First-principles data

Q: What does MN12-SX give for germania [I$\bar{4}$m2, #119]?
A: The calculated band-gap energy is 5.63 eV.
In the lab, GeO2 (rutile, P42/mnm) shows a band gap of 4.68 eV (10 K, optical absorption).

Q: What does PET-OMAD-S (machine-learned potential) give for CuInS2 [R3m]?
A: The shear modulus (VRH average) is 21.08 GPa, the VRH-averaged elastic modulus E is 57.22 GPa, the C11 is 110.9 GPa, the C12 is 56.11 GPa, the C13 is 37.32 GPa and the C33 is 116.9 GPa.

Q: What does LDA give for ZrSe$_2$Br$_2$ [C2/m, #12]?
A: The harmonic average of the effective mass of holes over crystal directions is 1.931 m0.

Q: What does r2SCAN+D3(BJ) give for Sc4Se3SCl4 [Fmm2] (-1% biaxial strain in the (001) plane)?
A: The lowest zone-center optical phonon frequency (negative if imaginary) is 84.09 cm-1.

Task: estimate the LDA result for Mg$_2$NiO$_3$ [P$\bar{3}$m1, #164].
Answer: net spin moment 0.33 μB per atom

Q: What does PET-MAD-S 1.6 (machine-learned potential) give for Ta$_2$Zr$_5$ [I4/mmm, #139] (remark: without LO-TO splitting)?
A: The highest optical phonon frequency at Γ is 157 cm-1.

Q: What does r2SCAN+SOC give for Ni$_3$In$_2$Sb [P6/mmm, #191]?
A: The near-Fermi-level density of states (DOS, window half-width ≈ 0.2 eV) is 0.655 states/eV per atom.

Task: estimate the r2SCAN+D3(BJ) result for KB$_3$S$_5$ [P1, #1] (uniaxial ε_[010] = +2.4%, ε$_⊥$ = 0).
Answer: E$_{strain}$ 5.129 meV atom⁻¹ and σ (uniaxial, tension positive) 3.332 GPa

Q: What does MEAM (force field) give for L10 iron platinum [P4/mmm, #123] (uniaxial strain ε = +3% along [100])?
A: The lowest zone-center optical phonon frequency (negative if imaginary) is 177.8 cm-1.

Q: What does PBEsol give for MoCd$_4$ [Im$\bar{3}$m, #229]?
A: The near-Fermi-level density of states (DOS, window half-width ≈ 0.2 eV) is 0.737 states/eV per atom, the spin polarization P close to the Fermi level is -43.89 %, the shear modulus (VRH average) is 20.84 GPa, the VRH-averaged elastic modulus E is 55.27 GPa, the C11 is 68.08 GPa and the C12 is 45.29 GPa.

Q: What does r2SCAN0 give for CsRbAuBr [F$\bar{4}$3m, #216]?
A: The calculated band-gap energy is 4.63 eV.

Q: What does PBEsol give for NbNi$_2$ [Cmcm, #63]?
A: The V/N is 12.8 Å3/atom.

Task: estimate the optPBE-vdW result for MgScPt [I4mm, #107] (remark: without LO-TO splitting).
Answer: highest optical phonon frequency at Γ 324 cm-1

Task: estimate the HSE06 result for Au$_2$GeS$_3$ [Cc, #9].
Answer: calculated band-gap energy 1.69 eV

Q: What does PET-OMat-S (machine-learned potential) give for Mg2Pb3 [R-3m]?
A: The V/N is 28.1 Å3/atom.

Task: estimate the HSE06 result for Sc$_6$YInO$_{12}$ [R$\bar{3}$, #148] (lattice parameters set to Sc$_6$YGaO$_{12}$ values).
Answer: mean nearest-neighbour distance 2.045 Å and average nearest-neighbor distance at the 6-coordinate In site 2.102 Å